* potassium iron oxide (KFeO2) [Fdd2, #43]: DFT (r2SCAN) max. atomic moment 3.58 Bohr magnetons, saturation magnetisation μ_0M_s 0.00 T, energy gain of the FM state over the most stable alternative spin configuration -253 meV per magnetic atom; vs experiment: KFeO2 (Pbca): ordered moment 3.91 μB (for Fe, neutron powder diffraction)
* palladium telluride (Pd5Te3) [Pmmn, #59]: r2SCAN+rVV10 crystal density 9.56 g/cm3, signed distance to the hull of all other phases (positive above) 61 meV atom⁻¹, E_coh per atom 4.03 eV/atom, Fermi-level density of states 0.59 per eV per atom
* LiLuHf3Si4O16 [P1]: PBE0 heat of formation -3.22 eV/atom
* GaNbWO6 [P21]: PET-MAD, harmonic, on a structure that the potential relaxed and DFT didn't MLIP-predicted lowest ω_opt(Γ) (< 0 if imaginary) 73 cm^-1, MLIP highest zone-center phonon frequency without the non-analytical correction 827 cm^-1, lowest phonon frequency at cell-doubling wavevectors from a machine-learning potential (negative if imaginary) 48 cm^-1, most negative phonon frequency (MLIP, 0 if no imaginary modes) 0 cm^-1, maximum phonon frequency (machine-learning potential) 828 cm^-1, first moment of the normalised phonon DOS from a machine-learned potential 379 cm^-1
* indium tungsten oxide (InW6O6) [P-31m, #162]: DFT (r2SCAN) crystal density 11.19 g/cm3, E_coh per atom 6.53 eV/atom, Fermi-level density of states 0.153 per eV per atom
* LiAsF6 [R-3, #148]: diffusion Monte Carlo on cohesion (with LDA's fixed nodes, against r2SCAN) ΔE_coh (DMC − DFT) 0.06 eV/atom
* NiPd [P-6m2]: DFT (r2SCAN) total magnetic moment per atom 0.57 μ_B/atom
* yttrium magnesium gallium oxide (YMgGaO4) [Pnma, #62]: DFT (r2SCAN) total magnetic moment per atom 0.00 μ_B/atom
* FeInTeO6 [P-421m, #113]: DFT (r2SCAN) max. atomic moment 3.92 Bohr magnetons, saturation magnetisation μ_0M_s 0.00 T, energy gain of the FM state over the most stable alternative spin configuration -96 meV per magnetic atom
* Ta-Mn-Fe compound TaMn2Fe6 [Imm2, #44], (021) facet: DFT (r2SCAN) γ_surf 2.41 J/m²
* YZnAsO [P4/nmm]: hybrid DFT (HSE06) mean atomic volume 17.3 Å³/atom
* Zn2TeSe [Pna21]: r2SCAN+rVV10 mean atomic volume 25.2 Å³/atom